With vdW-DF3-opt1, we obtain for cubic MgMo5Te8 [F-43m] (remark: without LO-TO splitting) a highest zone-center phonon of 322 cm⁻¹.
With WC, we obtain for tetragonal CaNiO2 [P4/mmm] a largest spin moment on one atom of 1.378 μB.
Calculations on trigonal WMo2TiSe8 [P3m1] (under uniaxial strain of +1.2% in the [11-20] direction) with r2SCAN+D3(BJ) yield a volume of 21.0 Å³ per atom.
With DFT (LDA), we obtain for Mg2Zn2S3Se [R3m] a volume of 20.9 Å³ per atom.
With DFT (LDA), we obtain for tetragonal Hg3SeTe2 [I-4m2] a lowest optical phonon at the zone centre (negative if imaginary) of 29.26 cm⁻¹.
With DFT (r2SCAN), we obtain for tetragonal Ti3NbCoAl5 [P4mm] (under uniaxial strain of -2% in the [001] direction) a density of states within about 0.2 eV of the Fermi level of 0.710 states/eV per atom.
In the lab, CaH2 (Pnma) shows a formation enthalpy of -181 kJ/mol. With mBEEF, we obtain for CaH2 [Fm-3m] a formation energy of -0.62 eV per atom.
Calculations on cubic FeH3 [Pm-3m] with rSCAN yield a magnetic moment of 0.18 μB per atom.
With HSE06+D3(BJ), we obtain for triclinic C11H7AuIN [P-1] (external pressure of 8 GPa) a calculated band gap of 2.63 eV.
With DFT-PBEsol, we obtain for cubic FeIr3Ga4 [Im-3m] a volume of 13.3 Å³ per atom.
Calculations on Ir5Al [P4/mmm] (on the lattice of Au5Al) with hybrid DFT (HSE06) (remark: doubtful: it relaxed to a cell whose proportions differ from the given one's by over 8%) yield a calculated band gap of 0.00 eV.
Calculations on tetragonal Y2CuO4 [I4/mmm] (lattice parameters set to Ce2CuO4 values) with MACE-MPA-0 (machine-learned potential) yield a shear modulus (Hill average) of 47.87 GPa, a Young's modulus (Hill average) of 126.8 GPa, an elastic constant C11 of 226.2 GPa, an elastic constant C12 of 119.0 GPa, an elastic constant C13 of 46.53 GPa and an elastic constant C33 of 219.5 GPa.